{"compound": "BiSbSeTe2", "space_group": "P2/m", "method": "PET-OMat-S+D3(BJ) (machine-learned potential)", "formation energy [eV atom⁻¹]": -0.25}
{"compound": "α-PbO2-type germanium oxide", "method": "PBEsol", "average volume per atom [Å^3/atom]": 9.2, "lab value": "GeO2 (P42/mnm): volume = 9.22 Å³/atom (diffraction)"}
{"compound": "GaSb", "system": "(110) film, about 9 Å thick", "method": "HSE06", "ionization potential [eV]": 4.89}
{"compound": "InBi", "space_group": "P4/nmm", "method": "PBEsol", "remark": "doubtful", "mean magnitude of the group velocity on the Fermi surface [10⁵ m/s]": 6.643}
{"compound": "(100) S2Se2TeZn5 surface", "space_group": "Imm2", "system": "4.0 Å thick layer", "method": "HSE03", "ionization potential [eV]": 5.57}
{"compound": "rock-salt ScN", "space_group": "Fm-3m", "system": "neutral Sc vacancy, 32-atom cell, N-rich", "method": "r²SCAN", "remark": "doubtful: it includes the strain energy of another functional's geometry", "formation energy E_f [eV]": 5.65}
{"compound": "(110) B1 lithium chloride surface", "system": "5.4 Å thick layer", "method": "LDA", "γ_surf [J m⁻²]": 0.52}
{"compound": "CrMo5Si2", "space_group": "P-4m2", "method": "MACE-MPA-0 (machine-learned potential)", "average volume per atom [Å^3/atom]": 14.5}
{"compound": "ordered Si1.5Ge1.5N4", "space_group": "Pm", "system": "neutral silicon vacancy (VSi) (site 1 of 3), 28-atom simulation cell", "method": "HSE06+D3(BJ)", "computed largest energy gap near the Fermi level [eV]": 1.823, "computed gap between the highest occupied and lowest unoccupied levels [eV]": 1.074, "total spin magnetic moment of the cell [μ_B]": 4, "maximum local spin moment [μ_B]": 0.700}
{"compound": "(010) BiIn2Sb surface", "space_group": "P2_1/m", "system": "9.7 Å thick layer", "method": "PBEsol", "γ_surf [J m⁻²]": 0.50}
{"compound": "α-quartz SiO2", "space_group": "P3221", "system": "(0001) surface, 7.3 Å film", "method": "PBEsol", "E_vac − E_CBM [eV]": 4.87, "lab value": "SiO2 (amorphous): electron affinity = 0.9 eV (298 K)"}
{"compound": "Cd4HgTe6Zn", "space_group": "Pm", "method": "PBEsol+D3", "average volume per atom [Å^3/atom]": 32.5}
{"compound": "InGa4AlN6", "space_group": "Cm", "system": "(010) surface, 4.9 Å film", "method": "r2SCAN+D3(BJ)-ATM", "γ_surf [J m⁻²]": 2.11}
{"compound": "(010) Mg2PdPt surface", "space_group": "C2/m", "system": "4.5 Å thick layer", "method": "PET-MAD-S 1.6 (machine-learned potential)", "γ_surf [J m⁻²]": 1.37}
{"compound": "GeN4Si2", "space_group": "Cc", "method": "PBE", "remark": "doubtful: it includes the strain energy of another functional's geometry", "formation energy [eV atom⁻¹]": -0.57}
{"compound": "CuH3K", "space_group": "I4/mcm", "system": "neutral copper vacancy (VCu), 30-atom simulation cell", "method": "r²SCAN", "average outward relaxation of the first-neighbor shell around the defect [angstrom]": 0.606, "max. displacement of host atoms [angstrom]": 1.033}
{"compound": "chromium silicon tritelluride (CrSiTe3)", "system": "neutral chromium-on-silicon antisite defect (CrSi) in a sheet, 30-atom simulation cell", "method": "PBE", "remark": "doubtful", "maximum local spin moment [μ_B]": 3.052}
{"compound": "(010) ordered In0.4Ga0.6P surface", "space_group": "Cm", "system": "8.0 Å thick layer", "method": "r²SCAN", "E_vac − E_CBM [eV]": 3.96}
{"compound": "IrCoSi2", "space_group": "P21", "method": "LDA", "remark": "doubtful: it includes the strain energy of another functional's geometry", "formation energy [eV atom⁻¹]": -0.66}
{"compound": "GeLaRu3Si", "space_group": "P6_3/mmc", "method": "optB88-vdW", "average DOS within approximately ±0.4 eV of the Fermi level [states/eV per atom]": 0.861}
{"compound": "(010) Al5As3PSb surface", "space_group": "Imm2", "system": "4.1 Å thick layer", "method": "HSEsol", "E_vac − E_CBM [eV]": 3.49}
{"compound": "AlGaO3", "space_group": "Pm", "method": "LDA", "remark": "doubtful: it includes the strain energy of another functional's geometry", "formation energy [eV atom⁻¹]": -2.67}
{"compound": "Hf2VSe6", "space_group": "C2/m", "method": "PBE+D3(BJ)", "average volume per atom [Å^3/atom]": 22.4}
{"compound": "magnesium germanium nitride (MgGeN2)", "space_group": "R-3m", "system": "oxygen on the nitrogen site (ON), 1 out of 14", "method": "PBE+D3(BJ)", "remark": "doubtful: it includes the strain energy of another functional's geometry", "substitutional energy [eV]": -1.40}
{"compound": "K4MnZnTe4", "space_group": "I222", "method": "PET-OMat-S (machine-learned potential)", "bulk modulus B [GPa]": 17}
{"compound": "L11 NiCu", "space_group": "R-3m", "system": "(11-20) surface, 5.0 Å film", "method": "PET-OMat-S (machine-learned potential)", "γ_surf [J m⁻²]": 2.16}
{"compound": "BiGe2NbSbTa", "space_group": "Imm2", "method": "PET-OMat-S (machine-learned potential)", "shear sound speed (polycrystalline) [km s⁻¹]": 2.576, "elastic Debye temperature θ_D [K]": 313.3}
{"compound": "ordered Hf0.5Ti0.5Ga2", "space_group": "I-4m2", "system": "mercury on the gallium site (HgGa) (next to 6 Ga, 2 Hf and 4 Ti), 1 out of 16", "method": "PBEsol", "lattice parameter a [angstrom]": 3.980, "c [angstrom]": 24.66, "mean distance between the dopant and its 12 nearest neighbours [angstrom]": 2.857, "relative change in volume per atom [%]": 1.491}
{"compound": "spinel nickel orthogermanate", "method": "r²SCAN", "computed largest energy gap near the Fermi level [eV]": 2.067, "computed gap between the highest occupied and lowest unoccupied levels [eV]": 2.067}
{"compound": "(001) Al2Ga2GeO8 surface", "space_group": "C2/m", "system": "15.2 Å thick layer", "method": "PBE", "ionization potential [eV]": 6.65}
{"compound": "galena (PbS)", "space_group": "Fm-3m", "system": "(001) surface, 5.9 Å film", "method": "PBE", "E_vac − E_CBM [eV]": 2.72, "lab value": "PbS (Fm-3m): electron affinity = 4.6 eV (300 K)"}
{"compound": "Cs2HfS3", "space_group": "P2_1/m", "method": "PBEsol", "remark": "doubtful", "m_h* (harmonic average over directions) [m_e]": 0.853}